Compound & Space group & Case & Functional & Remark & Result & measured \\
\hline
Mg2SSe & P3m1 & Bi substituting for S (site 1 of 2), 1 in 8 & DFT-PBE & doubtful: the moment doesn't fit the electron count, so bands are partly filled on this k-mesh & net spin moment of the cell 0.779 μB; largest spin moment on one atom 0.265 μB & - \\
GeSi3O8 & Cmmm & Ag substituting for Si (site 2 of 2), 1 in 6 & B3LYP & doubtful: the run may have ended in a false, metastable or unconverged electronic or spin state & computed widest gap near the Fermi level 3.199 eV; computed gap between filled and empty levels 0.000 eV; net spin moment of the cell 0.000 μB; largest spin moment on one atom 0.000 μB & - \\
orthorhombic ordered Hf$_{0.5}$Ti$_{0.5}$S$_{2}$ & Cmmm, #65 & (010) face, t$_{film}$ = 12.6 Å & PET-MAD-S 1.6 (machine-learned potential) & - & surface energy 0.36 J/m2 & - \\
rhombohedral Li$_{2}$ZrTeO$_{6}$ & R3, #146 & neutral lithium monovacancy (VLi) (site 1 of 2), 40-atom host supercell, chemical potentials taken from the elemental phases & DFT (r2SCAN) & - & formation energy 5.48 eV & - \\
monoclinic calcium gallium carbide (CaGa$_{2}$C$_{2}$) & P2/m, #10 & (110) face, t$_{film}$ = 10.2 Å & r2SCAN+rVV10 & - & work function 3.47 eV & - \\
Li2AuGa & F-43m & (110) surface, 4.4 Å film & AM05 & - & work function 2.86 eV & - \\
triclinic ordered Si$_{0.5}$Ge$_{0.5}$ & P1, #1 & boron-for-silicon substitution (BSi) (site 3 of 6), 1 out of 12 & rSCAN & doubtful: it includes the strain energy of another functional's geometry & substitution energy 1.01 eV & - \\
Ag4SeTe & Pc & (010) surface, 8.7 Å film & HSE06@PBE & - & electron affinity 4.23 eV & - \\
ZrTiN2 & R-3m & B substituting for N (next to 3 Ti and 3 Zr), 1 in 16 & DFT (LDA) & - & density of states within about 0.4 eV of the Fermi level 0.337 states/eV per atom & - \\
trigonal ordered In$_{0.5}$Ga$_{0.5}$Sb & P3m1, #156 & (11$\bar{2}$0) face, t$_{film}$ = 6.7 Å & DFT-PBEsol & - & ionization energy 4.92 eV & - \\
orthorhombic InGa$_{3}$Sb$_{3}$As & Amm2, #38 & - & PET-OMat-S (machine-learned potential) & - & bulk modulus 44 GPa & - \\
rhombohedral lithium tantalum niobium oxide (Li$_{2}$TaNbO$_{6}$) & R$\bar{3}$, #148 & - & DFT-PBE & - & elastic constant C33 275.8 GPa; elastic constant C44 110.3 GPa; Poisson's ratio (Hill average) 0.220; longitudinal speed of sound in a polycrystal 6.826 km/s; transverse speed of sound in a polycrystal 4.088 km/s; elastic Debye temperature 608.4 K & - \\
TaSe2 & P63/mmc & sheet, 1 layer & optB86b-vdW & - & cleavage energy 0.43 J/m2 & - \\
rhombohedral indium(II) telluride (InTe) & R3m, #160 & - & vdW-DF-cx & - & formation energy -0.30 eV/atom & InTe (I4/mcm): formation enthalpy -71.2 kJ/mol, or -0.369 eV/atom (298.15 K, direct synthesis in a calorimetric bomb) \\
beta-divanadium pentoxide & - & neutral vanadium monovacancy (v$_\text{V}$) (9-fold site), 28-atom host supercell, O-rich regime & PBE+D3(BJ) & - & formation energy 2.71 eV & - \\
monoclinic tantalum tungsten sulfide (TaWS$_{4}$) & Cm, #8 & - & r2SCAN+rVV10 & - & volume 18.7 Å³/atom & - \\
NbAs2 & C2/m & neutral Nb vacancy, 36-atom cell & DFT-PBE & - & mean outward shift of the defect site's first shell of neighbours -0.002 Å; largest shift of a host atom 0.114 Å & - \\
monoclinic magnesium metagermanate (MgGeO$_{3}$) & C2/m, #12 & - & rigid-ion Morse (force field) & - & shear modulus (Hill average) 66.72 GPa; Young's modulus (Hill average) 169.7 GPa & - \\
Pt3Cd & Pm-3m & (111) surface, 4.6 Å film & DFT-PBEsol & - & work function 5.14 eV & - \\
K2NiF4-type rubidium tetrachlorocadmate & - & - & MS2 & - & formation energy -1.70 eV/atom & - \\
wurtzite CdTe & P63mc & (10-10) surface, 4.0 Å film & WC & - & ionization energy 5.44 eV & CdTe (F-43m): ionisation energy 5.8 eV \\
zinc blende ZnTe & - & - & DFT-PBE & - & formation energy -0.47 eV/atom & formation enthalpy -120 kJ/mol (zincblende (B3), 298 K) \\
AlIn3Ga2N6 & P1 & - & MACE-MPA-0+D3(BJ) (machine-learned potential) & - & shear modulus (Hill average) 68.38 GPa; Young's modulus (Hill average) 176.1 GPa; highest zone-centre vibration of the computed cell 678.2 cm⁻¹; energy of mixing from AlIn5N6 and AlGa5N6 in the P31m structure 8.748 meV/atom; Poisson's ratio (Hill average) 0.288; Vickers hardness (empirical estimate) 10.32 GPa & - \\
rhombohedral lead metagermanate (PbGeO$_{3}$) & R3c, #161 & neutral germanium monovacancy (VGe), 30-atom host supercell, chemical potentials taken from the elemental phases & PET-OMat-S (machine-learned potential) & - & formation energy 4.71 eV & - \\
trigonal ordered In$_{0.5}$Ga$_{0.5}$N & P3m1, #156 & neutral gallium monovacancy (VGa) (site 2 of 2), (0001) biaxial strain ε = +2.4% (indexed on the ordered crystal's axes), 32 atoms per cell, elemental reference states & SevenNet-0 (machine-learned potential) & - & formation energy 6.57 eV & - \\
Au$_{3}$Cu intermetallic & - & (111) surface slab, approximately 9 Å thick, with Mg on the outermost Au sites & DFT-PBE & - & work function 4.14 eV & - \\
monoclinic CoC$_{2}$N$_{2}$S$_{2}$ & C2/m, #12 & free-standing 2D crystal, 2-layer & DFT (LDA) & - & net magnetic moment 0.14 μB/atom & - \\
tetragonal nickel zinc oxide (Ni$_{2}$ZnO$_{4}$) & I4$_{1}$/a, #88 & - & DFT-PBE & - & density of states within about 0.4 eV of the Fermi level 0.438 states/eV per atom; spin polarisation near the Fermi level 94.81 %; largest spin moment on one atom 0.804 μB & - \\
Hf$_{2}$ZrS$_{4}$Te$_{2}$ & - & neutral antisite zirconium on the hafnium sublattice (ZrHf) in a sheet, 36-atom host supercell & DFT-PBEsol & - & electron affinity 5.14 eV & - \\
hexagonal titanium chromium phosphide (TiCrP) & P$\bar{6}$2m, #189 & arsenic-for-phosphorus substitution (AsP) (6-fold site), 16.7% As doping & DFT (r2SCAN) & - & density of states within about 0.4 eV of the Fermi level 0.615 states/eV per atom & - \\
Pd4Si3Ge & Pm & - & DFT-PBEsol & - & density 8.135 g/cm³; mean distance to the nearest neighbour 2.440 Å; lattice constant a 5.591 Å; lattice constant b 3.477 Å; lattice constant c 6.117 Å; β of the conventional cell 90.02 ° & - \\
orthorhombic PdSeS & P2$_{1}$2$_{1}$2$_{1}$, #19 & neutral antisite selenium on the sulfur sublattice (SeS), 24-atom host supercell, chemical potentials taken from the elemental phases & LAK & doubtful: it includes the strain energy of another functional's geometry & formation energy 0.39 eV & - \\